Calculated properties

formula  symmetry  measured  method  average volume per atom [Å³/atom]
TiGe2O6  C2/c  -  r2SCAN  12.9
YZrRu  P-62m  -  r2SCAN  21.9
C17H14N2O  P-1  -  r2SCAN+rVV10  9.5
TlNbTeO6  Ima2  -  r2SCAN  15.3
CoRh2Pt6  Fmmm  -  r2SCAN  14.6
LaMgGe2  Pnma  -  r2SCAN  22.9
C13H14Cl2CoN2  Imm2  volume = 10.28 Å³/atom (293 K, diffraction)  r2SCAN+rVV10  9.7
Rb2Mg2BiSb  P4mm  -  r2SCAN+rVV10  34.3
Gd2(CN2)3  R-3c  -  r2SCAN  16.9
Ba3Rh3In  Cmcm  -  r2SCAN  27.5
SeS (selenium monosulfide)  C2  -  r2SCAN+rVV10  27.1
Rb2NaCrOF5  Fmm2  -  r2SCAN+U  14.7
MnPS  P21/c  -  r2SCAN  14.9
Ba2Ti3Ir4O18  P21/c  -  r2SCAN  12.1
Co7Se8  P3121  -  r2SCAN  16.0
YNi4Ga  P-6m2  -  r2SCAN  13.9